Sn3GeSe4 in Pm by HSEsol → calculated widest gap near the Fermi level 0.910 eV, calculated gap between filled and empty levels 0.910 eV
TiCa2O4 in Fddd by DD-PBE0 → calculated widest gap near the Fermi level 6.429 eV, calculated gap between filled and empty levels 6.429 eV
Au2K3CsSb2 in Pm by DFT (r2SCAN) → calculated widest gap near the Fermi level 1.101 eV, calculated gap between filled and empty levels 1.101 eV
RbC2O2 in P-1 by hybrid DFT (HSE06) → calculated widest gap near the Fermi level 4.212 eV, calculated gap between filled and empty levels 4.212 eV
RbTaSBr4 in C2, neutral Br vacancy (2-fold site), 28-atom cell by TM → calculated widest gap near the Fermi level 1.954 eV, calculated gap between filled and empty levels 0.018 eV
Al5P4Sb in I-4, sulfur replacing phosphorus, 1 in every 16 substituted by hybrid DFT (HSE06) → calculated widest gap near the Fermi level 1.965 eV, calculated gap between filled and empty levels 0.000 eV
Pt4HfS2Se8 in P-3m1 by HSE06+D3(BJ) → calculated widest gap near the Fermi level 0.548 eV, calculated gap between filled and empty levels 0.548 eV
ZnSrO2 in P3121, fluorine replacing oxygen, 1 in every 18 substituted by hybrid DFT (HSE06) → calculated widest gap near the Fermi level 3.477 eV, calculated gap between filled and empty levels 0.000 eV; vs experiment: ZnSrO2 (Pnma): band gap 3.95 eV (nanostructure, optical absorption edge)
SnHgAs2 in I-42d by B3LYP (remark: doubtful: the k-mesh, or the interpolation on it, may be too coarse) → calculated widest gap near the Fermi level 0.315 eV, calculated gap between filled and empty levels 0.315 eV
Pb8Se5Te3 in P2/m, Li substituting for Pb (site 3 of 4), 1 in 16 by BEEF-vdW → calculated widest gap near the Fermi level 0.341 eV, calculated gap between filled and empty levels 0.000 eV
mullite-type Al4Bi2O9, indium replacing aluminum (6-fold site), 1 in every 8 substituted by DD-r2SCANH+SOC → calculated widest gap near the Fermi level 5.189 eV, calculated gap between filled and empty levels 5.189 eV
Al2ZnSe3Te in P1, neutral zinc antisite on the selenium site (site 3 of 3), 35-atom supercell by HISS → calculated widest gap near the Fermi level 1.914 eV, calculated gap between filled and empty levels 1.914 eV
Hf5S8Se2 in P3m1, chlorine replacing selenium (site 1 of 2), 1 in every 6 substituted by HSE06+D3(BJ) (remark: doubtful: the moment doesn't fit the electron count, so bands are partly filled on this k-mesh) → calculated widest gap near the Fermi level 0.901 eV, calculated gap between filled and empty levels 0.000 eV, net spin moment of the cell 0.500 μB, largest spin moment on one atom 0.110 μB; vs experiment: undoped HfS1.6Se0.4 (alloy, P-3m1): band gap 1.73 eV (300 K, optical absorption edge)
Cd7S5Se2 in I-4m2, bromine replacing selenium, 1 in every 4 substituted by DFT (LDA) → calculated widest gap near the Fermi level 0.467 eV, calculated gap between filled and empty levels 0.000 eV
Zn2Hg2CdTe5 in Cm by hybrid DFT (HSE06) → calculated widest gap near the Fermi level 0.986 eV, calculated gap between filled and empty levels 0.986 eV
CaTi2O4-type Al2MgO4, cobalt replacing magnesium, 1 in every 6 substituted by PBE0 → calculated widest gap near the Fermi level 5.872 eV, calculated gap between filled and empty levels 5.872 eV, net spin moment of the cell 3 μB, largest spin moment on one atom 2.685 μB